Computed values

CdCuTiSe4 (space group I-4) by DFT (r2SCAN) → formation energy per atom -0.65 eV per atom
stannite CdCu2SnTe4, uniaxially strained by -1.5% along [100] by SOGGA → V/N 29.0 A^3/atom
Fe3MnNi3Pt (space group #8) by DFT (r2SCAN) (remark: not the ground state) → density of states within about 0.2 eV of the Fermi energy 0.876 states/eV per atom, spin polarisation near the Fermi level -66.22 %, maximum site-projected spin moment 3.709 μ_B
CuNbO3 (space group #14), +2% (001) biaxial strain by DFT (r2SCAN) → V/N 11.2 A^3/atom; vs experiment: unstrained CuNbO3 (C2/m): volume = 13.54 Å³/atom (diffraction)
BaNi2Si (space group #59) by MACE-MPA-0 (machine-learned potential) → bulk elastic modulus 64 GPa
Co2Ni3Pd2 (space group #8) by DFT (r2SCAN) → V/N 12.0 A^3/atom
CuGaIrMg (space group #119) by PET-MAD-S 1.6 (machine-learned potential) → bulk elastic modulus 142 GPa
Al7Co2Fe2 (space group #12) by MACE-MPA-0 (machine-learned potential) → formation energy per atom -0.39 eV per atom
F8Ge2Zr (space group #12), uniaxially strained by -0.5% along [010] by r²SCAN+rVV10 → E_strained − E_unstrained 0.254 meV per atom, stress along the uniaxial loading direction (positive for tension) -0.615 GPa
Al2Co3Ir2Pt (space group #47) by DFT-PBEsol (remark: without LO-TO splitting) → highest phonon wavenumber at q = 0 (without LO–TO splitting) 344 1/cm
TaPdNi2 (space group P4/mmm) by DFT (r2SCAN) → lowest zone-center optical phonon frequency (negative if imaginary) 73.57 1/cm
Y2AuCd (space group Fm-3m) by DFT (r2SCAN) → bulk elastic modulus 77 GPa
Fe2PdPtTe8 (space group #12) by DFT-PBEsol → magnetic moment 0.13 μ_B/atom
Ag2FeNi (space group #99), in the unit cell of FeNiCu2 by PBEsol+DMFT → maximum long-time d-shell magnetic moment in the paramagnetic phase 1.701 μ_B, largest instantaneous d-shell magnetic moment 2.268 μ_B, m*/m_band 3.312
CdFeTl5 (space group #40) by GAM → magnetic moment 0.41 μ_B/atom
As4Ga3In5P4 (space group #8), +1.5% (010) biaxial strain by DFT (r2SCAN) → E_strained − E_unstrained 4.789 meV per atom, average in-plane stress (tensile positive) 2.076 GPa